Calculated properties

r2SCAN meta-GGA gives a (101)-oriented Hf2PdH2 surface in No. 139 (6.1 Å slab) a slab thickness between the outermost nuclei of 5.094 angstrom and a minimum nearest-neighbour distance of 1.909 angstrom.
r2SCAN+rVV10 gives Si_P (4-fold site) in Na3Ca3AlP4 in No. 186 (1 out of 16) a total spin moment m_s of the cell of 0.963 μ_B and a largest local magnetic moment (spin contribution) of 0.243 μ_B.
PBEsol+DMFT gives ZrAuNi4 in No. 216 a largest long-lived d-shell local moment in the paramagnetic state of 0.111 μ_B, a largest instantaneous d-shell magnetic moment of 1.014 μ_B and a quasiparticle mass enhancement 1/Z of 1.573.
DFT (PBEsol) gives a (111) film of Y2Ni6B (about 9 Å thick (on the ordered crystal's own axes), with La for the outermost Y) an avg. NN distance r_NN of 2.154 angstrom, a thickness between the outermost atoms of 7.652 angstrom and a first-neighbor distance from a substitutional site to the film's host atoms of 2.800 angstrom.
DFT (PBEsol) gives a (11-20)-oriented ordered SrMg0.5Zn0.5 surface in No. 160 (4.7 Å slab) a surface energy σ of 0.5 J/m2.
HSE03 predicts that neutral V_Ti (site 1 of 2) in Ti3Ta2NbRu6 in No. 139 (simulation box of 24 atoms) has a density of states within about 0.4 eV of the Fermi energy of 0.349 states/eV per atom.
r2SCAN+SOC gives SrAuP in No. 187 a density of states within about 0.2 eV of the Fermi energy of 0.129 states/eV per atom.
r2SCAN meta-GGA gives ScFeIrRh in No. 216 an elastic stiffness coefficient c12 of 146.1 GPa, an elastic stiffness coefficient c44 of 91.37 GPa, a largest local magnetic moment (spin contribution) of 3.485 μ_B, a ν_H of 0.316, an isotropic aggregate V_P of 5.187 km s⁻¹ and a v_t (polycrystal) of 2.691 km s⁻¹.
DFT (PBEsol) gives a (010)-oriented CaMg5Ag2 surface in No. 71 (4.3 Å slab) a density of states within about 0.2 eV of the Fermi energy of 0.844 states/eV per atom.
As measured, VAl3 (I4/mmm) has a = 3.78, c = 8.321 Å (diffraction). DFT (PBEsol) predicts that D022 vanadium trialuminide has a unit-cell parameter a of 3.739 angstrom and a c of 8.249 angstrom.
DFT (PBEsol) gives As_Sn in a sheet of Ac2SnAt2 (1 out of 7) (remark: doubtful: the k-mesh, or the interpolation on it, may be too coarse) a total spin moment m_s of the cell of 0.412 μ_B and a largest local magnetic moment (spin contribution) of 0.011 μ_B.
DFT (PBEsol) predicts that SrNiCuSi in No. 187 has a ΔH_f of -0.4 eV per atom.
HSE06 hybrid DFT predicts that the (110) surface of YAlSi in I41md (7.2 Å film) has a theoretical electronic band gap of 0.0 eV.
HSE06 hybrid DFT gives Cu3Ag3Sn2Sb2 in No. 6 (remark: doubtful) a density of states within about 0.4 eV of the Fermi energy of 0.312 states/eV per atom.
HISS predicts that a (001)-oriented Mg2PdSn2 surface in No. 141 (4.9 Å slab) (remark: doubtful) has a work function φ of 4.1 eV.
HSE06 hybrid DFT predicts that the (110) surface of CaZnP in C2/m (3.7 Å film) (remark: doubtful: it includes the strain energy of another functional's geometry) has a surface energy σ of 0.9 J/m2.